{"formula": "GeSi9C2", "sg": "Pmm2, No. 25", "case": "P substitutional on Si (P_Si) (site 2 of 9), 1 in 36", "xc": "HSE06", "DOS within ~0.4 eV of E_F [states/eV per atom]": 0.095}
{"formula": "Ca2Au2AsSb", "sg": "P3m1", "case": "(11-20) surface, 6.8 Å film", "xc": "HSE06", "electron affinity [eV]": 3.12}
{"formula": "MnRuFeAl", "sg": "R3m, No. 160", "case": "neutral Mn vacancy (V_Mn), 32-atom cell, from the pure elements", "xc": "r2SCAN", "remark": "doubtful: it includes the strain energy of another functional's geometry", "formation energy E_f [eV]": 2.05}
{"formula": "Pb2SeTe", "sg": "I41/amd", "case": "(001) surface, 9.4 Å film", "xc": "LDA", "IP [eV]": 4.71}
{"formula": "Li2Sn2Se3", "sg": "P-1", "case": "Pd substituting for Li, 1 in 10", "xc": "OFR2", "calculated energy separation between the highest filled and lowest empty states [eV]": 0.000}
{"formula": "WMoSe4", "sg": "R3m", "case": "I substituting for Se (site 4 of 4), 1 in 16", "xc": "r2SCAN+rVV10", "calculated largest E_g near the Fermi energy [eV]": 0.697, "calculated energy separation between the highest filled and lowest empty states [eV]": 0.000, "experiment": "Mo0.5W0.5Se2 (monolayer, P63/mmc): optical gap 1.65 eV (monolayer, 12 K, photoluminescence)"}
{"formula": "ZrIn2Ga", "sg": "I4/mmm", "case": "(100) surface, 8.2 Å film", "xc": "HSE06", "work function φ [eV]": 4.23}
{"formula": "Y2Pt3Cu", "sg": "P63/mmc, No. 194", "case": "(10-10) face, 9.4 Å film", "xc": "BEEF-vdW", "work function φ [eV]": 3.66}